{"compound": "arsenic(III) oxide (As2O3)", "space_group": "P31c, #159", "system": "at 10 GPa", "method": "PBEsol", "remark": "without LO-TO splitting", "highest-frequency Γ mode without LO–TO splitting [cm-1]": 701, "measured": "As2O3 (P21/c) at ambient pressure: highest zone-centre phonon = 814 cm⁻¹ (Raman)"}
{"compound": "rock-salt NbC", "space_group": "Fm-3m", "system": "+2.25% uniaxial strain along [111]", "method": "MEAM (force field)", "remark": "without LO-TO splitting", "highest-frequency Γ mode without LO–TO splitting [cm-1]": 534, "measured": "unstrained NbC (Fm-3m): zone-centre TO phonon = 17 THz (zone-centre optical mode, TO and LO not distinguished)"}
{"compound": "ZrHfC", "space_group": "P3m1, #156", "method": "GAM", "remark": "without LO-TO splitting", "highest-frequency Γ mode without LO–TO splitting [cm-1]": 521}
{"compound": "LiBC4P4", "space_group": "P-43m, #215", "method": "PBEsol", "remark": "without LO-TO splitting", "highest-frequency Γ mode without LO–TO splitting [cm-1]": 1478}
{"compound": "Al2In4AsSb5", "space_group": "P3m1, #156", "system": "-2% biaxial strain parallel to (0001)", "method": "PBEsol", "remark": "without LO-TO splitting", "highest-frequency Γ mode without LO–TO splitting [cm-1]": 318}
{"compound": "monoclinic zinc tungstate", "system": "ε_[001] = +1.2%, uniaxial", "method": "PBEsol", "remark": "without LO-TO splitting", "highest-frequency Γ mode without LO–TO splitting [cm-1]": 879, "measured": "unstrained ZnWO4 (P2/c): highest zone-centre phonon = 906 cm⁻¹ (Raman spectroscopy)"}
{"compound": "Ga3AlAs3Sb", "space_group": "Amm2", "method": "r²SCAN", "remark": "without LO-TO splitting", "highest-frequency Γ mode without LO–TO splitting [cm-1]": 339}
{"compound": "AgCaSeBr", "space_group": "R-3m, #166", "method": "LDA", "remark": "without LO-TO splitting", "highest-frequency Γ mode without LO–TO splitting [cm-1]": 248}
{"compound": "La3CuSnSe7", "space_group": "P63", "system": "-1.5% uniaxial strain along [11-20]", "method": "PET-MAD-S 1.6+D3(BJ) (machine-learned potential)", "remark": "without LO-TO splitting", "highest-frequency Γ mode without LO–TO splitting [cm-1]": 254}
{"compound": "NiAu3", "space_group": "P4/mmm", "system": "-3% biaxial strain in the (001) plane", "method": "MACE-MPA-0 (machine-learned potential)", "remark": "without LO-TO splitting", "highest-frequency Γ mode without LO–TO splitting [cm-1]": 187}
{"compound": "Ca3Hg2P4", "space_group": "C2/m", "system": "on the lattice of Ca3Zn2P4", "method": "SevenNet-0 (machine-learned potential)", "remark": "without LO-TO splitting", "highest-frequency Γ mode without LO–TO splitting [cm-1]": 398}
{"compound": "boron monoselenide (BSe)", "space_group": "R-3m, #166", "system": "at 1.5 GPa", "method": "r2SCAN+D3(BJ)", "remark": "without LO-TO splitting", "highest-frequency Γ mode without LO–TO splitting [cm-1]": 1053}
{"compound": "CaCu2", "space_group": "Imma", "method": "r²SCAN", "remark": "without LO-TO splitting", "highest-frequency Γ mode without LO–TO splitting [cm-1]": 216}
{"compound": "PtSb2", "space_group": "Pnnm", "method": "HSE06", "remark": "without LO-TO splitting", "highest-frequency Γ mode without LO–TO splitting [cm-1]": 211, "measured": "PtSb2 (Pa-3): highest zone-centre phonon = 202 cm⁻¹ (single crystal, 295 K, far-infrared reflectivity)"}
{"compound": "caesium hexafluorobromate (CsBrF6)", "space_group": "R-3m, #166", "system": "+1.5% biaxial strain parallel to (11-20)", "method": "SG4", "remark": "without LO-TO splitting", "highest-frequency Γ mode without LO–TO splitting [cm-1]": 546, "measured": "unstrained CsBrF6 (R-3): highest zone-centre phonon = 562 cm⁻¹ (powder, Raman)"}
{"compound": "Ga2ZnIr3", "space_group": "P4/mmm, #123", "method": "r²SCAN", "remark": "without LO-TO splitting", "highest-frequency Γ mode without LO–TO splitting [cm-1]": 255}
{"compound": "1T-hafnium diselenide", "system": "ε_[1-100] = -1.6%, uniaxial", "method": "LDA", "remark": "without LO-TO splitting", "highest-frequency Γ mode without LO–TO splitting [cm-1]": 223}
{"compound": "In4NiIr", "space_group": "P4/mmm, #123", "method": "HISS", "remark": "without LO-TO splitting", "highest-frequency Γ mode without LO–TO splitting [cm-1]": 182}
{"compound": "ZnHgSe2", "space_group": "I-42d, #122", "system": "at 4.5 GPa", "method": "r²SCAN", "remark": "without LO-TO splitting", "highest-frequency Γ mode without LO–TO splitting [cm-1]": 246}
{"compound": "Hf2SrBaO6", "space_group": "Imm2, #44", "method": "MACE-MPA-0 (machine-learned potential)", "remark": "without LO-TO splitting", "highest-frequency Γ mode without LO–TO splitting [cm-1]": 768}
{"compound": "Nb3HfCN3", "space_group": "I4mm", "method": "MACE-MPA-0 (machine-learned potential)", "remark": "without LO-TO splitting", "highest-frequency Γ mode without LO–TO splitting [cm-1]": 610}
{"compound": "B4PAsSb2", "space_group": "Pmm2, #25", "method": "r²SCAN", "remark": "without LO-TO splitting", "highest-frequency Γ mode without LO–TO splitting [cm-1]": 706}
{"compound": "BaTiO3", "space_group": "Amm2", "system": "+3.38% shear strain between [100] and [001]", "method": "PBEsol", "remark": "without LO-TO splitting", "highest-frequency Γ mode without LO–TO splitting [cm-1]": 535, "measured": "unstrained BaTiO3 (Amm2): highest zone-centre phonon = 532 cm⁻¹ (Raman scattering)"}
{"compound": "NaRbTeBr4Cl2", "space_group": "C2, #5", "method": "HSE06", "remark": "without LO-TO splitting", "highest-frequency Γ mode without LO–TO splitting [cm-1]": 254}